Calculated properties

rhenium molybdenum oxide ReMoO$_6$, 2D sheet; DFT (PBEsol); density of states within about 0.2 eV of the Fermi level 0.212 states/eV per atom
Cu3Au-type ZnPt$_3$, using the MnPt$_3$ cell parameters; DFT (PBEsol); mean distance to the nearest neighbour 2.738 Å; mean distance from the Zn site to its 12 nearest neighbours 2.738 Å
Ag$_3$PO$_4$ (C2/c), biaxial ε$_∥$ = -1%, (010) plane; DFT (PBE); lattice constant a 10.16 Å; lattice constant b 5.067 Å; lattice constant c 9.974 Å; density 6.048 g/cm³; mean distance to the nearest neighbour 1.825 Å; shortest distance from P to its first shell of neighbours 1.563 Å; vs measured: unstrained Ag3PO4 (cubic, P-43n): density 6.37 g/cm³ (298 K)
epsilon-Ti$_2$N, -3% strain applied along the [100] axis; DFT-LDA; density of states within about 0.2 eV of the Fermi level 0.474 states/eV per atom; energy relative to the unstrained cell 7.231 meV/atom; uniaxial stress, positive in tension -6.480 GPa
Ga$_2$B$_3$N$_3$P$_2$ (Cm); DFT (PBE); formation energy -0.3 eV/atom
ordered InSe$_{0.5}$S$_{0.5}$, 2D sheet, under an in-plane biaxial strain of +2.4%; DFT-LDA; calculated band gap 1.4 eV
ordered Mg$_{0.5}$Hg$_{0.5}$S (R3m); rev-vdW-DF2; density 5.444 g/cm³; mean distance to the nearest neighbour 2.512 Å; lattice constant a 3.816 Å; lattice constant c 20.97 Å; mean distance from the Mg site to its 3 nearest neighbours 2.510 Å
Sn$_2$SbCl (P$\bar{6}$m2); DFT (PBEsol); calculated band gap 0.0 eV
ordered Sr$_{0.5}$Ca$_{0.5}$Zr$_{0.5}$Ti$_{0.5}$O$_3$ (P$\bar{4}$2c); r²SCAN+D3(BJ)-ATM; calculated band gap 3.2 eV
Rh-Co compound RhCo (P$\bar{6}$m2), biaxially strained by +3% in the (0001) plane, cell otherwise fixed; MS2; density of states within about 0.2 eV of the Fermi level 0.899 states/eV per atom; mean Fermi velocity 3.951 10⁵ m/s; spin polarisation near the Fermi level -40.92 %; largest spin moment on one atom 2.110 μB
zirconium chromium nitride ZrCrN$_2$ (P4/mmm); revTPSS (remark: doubtful: it includes the strain energy of another functional's geometry); formation energy -1.1 eV/atom
tetragonal Ta$_5$Si$_3$, biaxial ε$_∥$ = -0.8%, (001) plane; DFT (PBEsol); density of states within about 0.4 eV of the Fermi level 0.376 states/eV per atom; energy relative to the unstrained cell 2.792 meV/atom; mean in-plane stress, positive in tension -3.577 GPa
ordered Sn$_{0.5}$Ge$_{0.25}$Si$_{0.25}$O$_2$ (C2), biaxial ε$_∥$ = -1%, (001) plane; DFT (PBEsol); longest distance from Si to its first shell of neighbours 1.640 Å; strain normal to the (001) plane 0.409 %
lithium indium sulfide LiInS$_2$ (P3m1); MACE-MPA-0 (machine-learned potential); volume 24 Å³/atom; vs measured: LiInS2 (Pna21): volume 22.43 Å³/atom (diffraction)
lead zinc oxide PbZnO$_2$ (P2$_1$/m); rVV10; formation energy -1.3 eV/atom
magnesium aluminum tin oxide MgAl$_2$SnO$_6$ (P$\bar{3}$m1), biaxial ε$_∥$ = -3%, (0001) plane; vdW-DF2; energy relative to the unstrained cell 21.15 meV/atom; mean in-plane stress, positive in tension -9.744 GPa
tantalum zirconium carbide TaZrC (P3m1); WC; density of states within about 0.2 eV of the Fermi level 0.997 states/eV per atom; mean Fermi velocity 2.825 10⁵ m/s
Ba2ScNbO6 (Pmm2); DFT (PBE); calculated band gap 1.2 eV
γ-TiAl; PBEsol+SOC; density of states within about 0.2 eV of the Fermi level 0.913 states/eV per atom; mean Fermi velocity 3.682 10⁵ m/s
VO2 (Pmc21), +4.5% biaxial strain in the (001) plane; revTPSS (remark: not the ground state); calculated smallest direct gap 0.536 eV
nickel palladium germanide NiPd$_3$Ge$_4$ (Pm), biaxial ε$_∥$ = +2.4%, (001) plane; DFT (PBEsol); lattice constant a 5.755 Å; lattice constant b 3.629 Å; lattice constant c 5.930 Å; density 8.963 g/cm³; mean distance to the nearest neighbour 2.450 Å; shortest distance from Pd to its first shell of neighbours 2.430 Å
ordered Mg$_{0.75}$Hg$_{0.25}$S$_{0.25}$Te$_{0.75}$ (Pmm2), -0.5% strain applied along the [100] axis; DFT (PBEsol); longest distance from S to its first shell of neighbours 2.630 Å; mean transverse strain 0.173 %
Ti5C2N3 (R-3m), -3% biaxial strain in the (0001) plane, other dimensions held; GFN1-xTB (tight binding); energy relative to the unstrained cell 30.79 meV/atom; mean in-plane stress, positive in tension -19.65 GPa
magnesium zinc oxide MgZn$_5$O$_6$ (Cm), biaxial ε$_∥$ = -0.8%, (001) plane; DFT-LDA; calculated band gap 1.0 eV
PbSi$_3$C$_3$Sn (P3m1); DFT-LDA (remark: doubtful: the k-mesh, or the interpolation on it, may be too coarse); density of states within about 0.2 eV of the Fermi level 0.220 states/eV per atom
rutile TiO2 (P42/mnm), +1.5% shear strain between [100] and [001]; DFT (PBEsol); mean distance to the nearest neighbour 1.939 Å; shortest distance from Ti to its first shell of neighbours 1.939 Å; longest distance from Ti to its first shell of neighbours 1.978 Å
PbGe11 (P3m1); DFT (PBE); volume 25 Å³/atom
ordered In$_{0.5}$GaAl$_{0.5}$O$_3$ (R3); DFT (PBEsol); hole mass (harmonic mean over directions) 1.636 m_e
hexagonal-diamond Ge (P63/mmc), +3.6% biaxial strain in the (10-10) plane, other dimensions held; DFT (PBEsol); mean distance to the nearest neighbour 2.488 Å; shortest distance from Ge to its first shell of neighbours 2.488 Å; longest distance from Ge to its first shell of neighbours 2.547 Å
CdP2 (I4122); r2SCAN meta-GGA; volume 22 Å³/atom; vs measured: CdP2 (Pna21): volume 23.07 Å³/atom (diffraction)
MoNbCN (R3m); MACE-MPA-0 (machine-learned potential) (remark: without LO-TO splitting); highest zone-center phonon frequency 455 cm-1
potassium niobium bismuth oxide K$_2$NbBiO$_6$ (Fm$\bar{3}$m); PW91; calculated band gap 0.5 eV